First-principles data

According to optB88-vdW, GaN (Fmm2) (pressure: 1.5 GPa) has an atomic volume of 13.5 Å^3/atom. Measurements on GaN (P63mc) at ambient pressure find a volume of 11.52 Å³/atom (diffraction). At the PBE0@PBE level, GeSiO₄ (I4̄) (+2.4% biaxial strain parallel to (110)) shows a calculated Eg of 7.45 eV. According to GLLB-SC, columbite-type SnO₂ (remark: doubtful) has a reciprocal of the direction-averaged inverse hole effective mass of 1.738 m_0. At the DFT (PBE) level, Ti7Cu3Al4 (P4mm) (-1% biaxial strain in the (001) plane) shows a calculated Eg of 0.00 eV. According to DFT (PBE), TiSi (Cmmm) has a minimum optical phonon frequency ω_min at the Γ point (imaginary modes negative) of 139.9 1/cm. At the DFT (PBE) level, SiGe (P3m1) (pressure: 1 GPa) shows a calculated Eg of 0.30 eV. Measurements on Si0.5Ge0.5 (alloy, amorphous) find an optical gap of 1.45 eV (film, hydrogenated a-Si,Ge:H, about 50 at.% Ge, glow discharge, Tauc plot). At the hybrid DFT (HSE06) level, TiWO₅ (I4mm) shows a calculated direct gap Eg,dir of 1.994 eV. According to revTPSS, MnFe₂Ni₉ (P3̄m1) has a magnetization M of 1.24 μB per atom. According to DFT (PBE), Fe₁₃Co₃ (P4/mmm) has an electronic DOS in a window of about ±0.4 eV centered on the Fermi energy of 0.658 states/eV per atom, a spin polarization near the Fermi level of -3.96 % and a largest atomic spin magnetic moment of 2.609 Bohr magnetons. According to DFT (r2SCAN), Ti5NbO10 (Amm2) has an electronic DOS in a window of about ±0.4 eV centered on the Fermi energy of 0.517 states/eV per atom. According to DFT (r2SCAN), GeSi3O8 (C2) (-1.6% uniaxial strain along [010]) has a longest O–neighbour distance in the first coordination sphere of 1.739 Å and a ⟨ε⊥⟩ of 0.079 %. According to HSE03, a sheet of InBCO (remark: doubtful) has an electron affinity χ of 6.36 eV. At the PBE+D3(BJ) level, In₃GaSe₄ (P3m1) (-2% biaxial strain parallel to (101̄0)) shows a unit-cell edge length c of 16.15 Å, a theoretical density of 5.564 g cm⁻³, a ⟨dNN⟩ of 2.602 Å, a minimum first-shell distance around Ga of 2.519 Å, a longest Ga–neighbour distance in the first coordination sphere of 2.612 Å and an εzz (z normal to the (101̄0) plane) of 1.097 %. According to DFT (r2SCAN), SnCdSe₂ (P4/mmm) (-1.2% strain applied along the [001] axis) has a ⟨ε⊥⟩ of 0.215 %. At the DFT (PBEsol) level, In3GaP4 (P-43m) shows a calculated Eg of 0.77 eV. In the lab, In0.75Ga0.25P (P63mc) shows a band gap of 1.6 eV (nanostructure, 10 K, photoluminescence assigned to band-to-band emission). At the DFT (PBE) level, Na₂BiSbO₄ (P1) shows a CBM effective mass of 0.47 m_0. At the DFT (LDA) level, Zn₃PSb (Pmm2) (-1.2% biaxial strain parallel to (001)) shows an atomic volume of 19.8 Å^3/atom. According to GFN1-xTB (tight binding), SnSi₂Ge₃ (I4̄m2) (+1.5% biaxial strain in (001), no Poisson relaxation) has a strain energy of 5.366 meV per atom and a mean in-plane stress σ∥ (positive = tensile) of 2.244 GPa. According to WC, an atomically thin sheet of MoSe₂ has an average in-plane Young's modulus Y2D of 112.5 N/m. At the B3LYP level, CSiO₄ (C222₁) shows a calculated Eg of 8.67 eV. According to hybrid DFT (HSE06), BiAlO₃ (R3m) has a calculated direct gap Eg,dir of 4.136 eV. According to DFT (r2SCAN), Al5GaN6 (P31m) has a K0 of 209 GPa. At the DFT (r2SCAN) level, MgHg4S5 (I-4) (+3% uniaxial strain along [110]) shows a strain energy of 2.499 meV per atom and a σ (uniaxial, tension positive) of 1.117 GPa. According to DFT (PBEsol), ferberite (FeWO₄) (P2/c) (+2% strain applied along the [001] axis) has a calculated Eg of 0.00 eV. At the DFT (PBEsol) level, Sr2HfTaO6 (P4/mcc) (remark: doubtful: it includes the strain energy of another functional's geometry) shows a ΔEf of -3.26 eV per atom. According to SevenNet-0 (machine-learned potential), FeNi₅O₆ (C2/m) (-1% biaxial strain parallel to (001)) (remark: not the ground state) has an atomic volume of 9.5 Å^3/atom. According to LDA (VWN), a sheet of CrCl3 (+3% biaxial strain in its plane) has a magnetization M of 0.75 μB per atom. At the MACE-MPA-0 (machine-learned potential) level, W₄GeSi₇ (Amm2) (pressure: 4 GPa) shows an atomic volume of 13.5 Å^3/atom. According to DFT (PBEsol), V₁₀Ge₃Si₃ (P6̄2m) has an electronic DOS in a window of about ±0.4 eV centered on the Fermi energy of 0.849 states/eV per atom. According to DFT (PBEsol), Ba₂Hf₂N₃F₃ (P4̄m2) has a CBM effective mass of 0.49 m_0. At the PET-OMat-S (machine-learned potential) level, FeNiB8 (C2/m) shows a minimum optical phonon frequency ω_min at the Γ point (imaginary modes negative) of 132.9 1/cm. According to DFT (PBEsol), Zr₃Ge₃N₈ (C2) (-0.5% biaxial strain parallel to (100)) has a CBM effective mass of 0.61 m_0.